DFT results

MACE-MPA-0 (machine-learned potential) run on WIr2Co [Cmcm, orthorhombic] finished: bulk modulus = 366 GPa
GGA-PBEsol run on AgAu2Pb [Cmc21, orthorhombic] finished: bulk modulus = 89 GPa
GGA-PBEsol run on PtCo5 [P-62m, hexagonal] finished: bulk modulus = 248 GPa
HSE06 hybrid DFT run on Nb3Ru4In [R-3m] finished: bulk modulus = 245 GPa
GGA-PBEsol run on Sr2AgO2I [R-3m] finished: bulk modulus = 50 GPa
PET-OMat-S (machine-learned potential) run on KAgH3 [I4/mmm, tetragonal] finished: bulk modulus = 16 GPa
PET-OMat-S+D3(BJ) (machine-learned potential) run on Cs4Ca4AsPSb2 [Aem2, orthorhombic] finished: bulk modulus = 19 GPa
r2SCAN meta-GGA run on Co4Ga3Ge [R-3m, rhombohedral], fixed Co4Ga3Sn cell finished: bulk modulus = 126 GPa
PET-OMat-S (machine-learned potential) run on rocksalt SrO finished: bulk modulus = 84 GPa; vs observed: bulk modulus 87.3 GPa (298 K, adiabatic)
PET-OMat-S (machine-learned potential) run on SnGe11 [C222, orthorhombic] finished: bulk modulus = 53 GPa
PET-OMat-S (machine-learned potential) run on Cu2AgSb [P4/mmm, tetragonal] finished: bulk modulus = 94 GPa
PET-OMat-S (machine-learned potential) run on Ag3Ni [P4/mmm, tetragonal] finished: bulk modulus = 105 GPa
GGA-PBEsol run on Ta2VMo5 [I4/mmm, tetragonal] finished: bulk modulus = 254 GPa
PET-MAD-S 1.6 (machine-learned potential) run on Pb5S2SeTe2 [R-3m, rhombohedral] finished: bulk modulus = 47 GPa
PET-OMAD-S (machine-learned potential) run on Pb3Zn2S2Te3 [Cm, monoclinic] finished: bulk modulus = 20 GPa
r2SCAN meta-GGA run on ZrTiC2 [P-3m1, trigonal] finished: bulk modulus = 241 GPa
PET-OMat-S+D3(BJ) (machine-learned potential) run on SnTiBr6 [C2/m, monoclinic], fixed SnZrBr6 cell finished: bulk modulus = 12 GPa
GGA-PBEsol run on Pd2P [Cmc21] finished: bulk modulus = 166 GPa
GGA-PBEsol run on MgZrSe2 [P63/mmc, hexagonal] finished: bulk modulus = 90 GPa
PET-OMat-S+D3(BJ) (machine-learned potential) run on In2SSeTe [Pm, monoclinic] finished: bulk modulus = 37 GPa
r2SCAN meta-GGA run on Ba6SnO8 [Fm-3m, cubic], fixed Sr6SnO8 cell finished: bulk modulus = 164 GPa
PET-OMat-S (machine-learned potential) run on PbGe7 [P-4m2, tetragonal] finished: bulk modulus = 50 GPa
PBEsol+D3(BJ) run on BAl3P3As [P3m1, trigonal] finished: bulk modulus = 95 GPa
PET-OMat-S (machine-learned potential) run on Mn4FeCoAl6 [Amm2, orthorhombic] finished: bulk modulus = 147 GPa
PET-OMat-S (machine-learned potential) run on Fe3Al2Ge [P-3m1, trigonal] finished: bulk modulus = 173 GPa
GGA-PBEsol run on MnSe [P63/mmc, hexagonal] (remark: not the ground state) finished: bulk modulus = 44 GPa
GGA-PBEsol run on MoPdSe4 [P21/c, monoclinic] finished: bulk modulus = 117 GPa
GGA-PBEsol run on Cu5Cd2Al [I4/mmm, tetragonal] finished: bulk modulus = 125 GPa
HSE06 hybrid DFT run on MgAu2CoC [P4/mmm, tetragonal] (remark: doubtful: the run may have ended in a false, metastable or unconverged electronic or spin state) finished: bulk modulus = 124 GPa
GGA-PBEsol run on LiNbOsSn [F-43m] finished: bulk modulus = 181 GPa
r2SCAN meta-GGA run on Ba2CdO3 [I4/mmm, tetragonal], fixed Sr2CdO3 cell finished: bulk modulus = 148 GPa
HSE06 hybrid DFT run on TiB2 [P6/mmm, hexagonal], fixed CrB2 cell finished: bulk modulus = 335 GPa; vs observed: unstrained TiB2 (P6/mmm): bulk modulus 247.5 GPa